Calculated properties

- In2S3 in Imm2, +2% uniaxial strain along [100], other dimensions held: HSE12 theoretical bandgap 2.20 eV; vs measured: unstrained In2S3 (I41/amd): band gap = 2.12 eV (powder, optical characterisation)
- In2O3 in R-3, +1.5% shear strain between [11-20] and [1-100]: HSE06 theoretical bandgap 2.73 eV; vs measured: unstrained In2O3 (Ia-3): band gap = 2.8 eV (indirect)
- MgHgZn2Te4 in Cm: evGW0@r2SCAN theoretical bandgap 1.75 eV
- ScYO3 in Imma: DD-RSH-CAM theoretical bandgap 6.43 eV; vs measured: ScYO3 (amorphous): band gap = 6.0 eV (film)
- RhNiBaGe2 in I-4m2: HSE06 theoretical bandgap 0.00 eV
- Sb2SO6 in C2/c, -1.5% biaxial strain in the (010) plane: PBEsol theoretical bandgap 2.73 eV
- Mo5Lu in P4/mmm, -0.5% uniaxial strain along [100]: HSE06 theoretical bandgap 0.00 eV
- MgZn3S4 in P-43m, -4.5% biaxial strain in the (001) plane: M06-HF theoretical bandgap 8.45 eV; vs measured: Zn0.75Mg0.25S (alloy, P63mc): band gap = 3.95 eV (film, 300 K, optical transmission)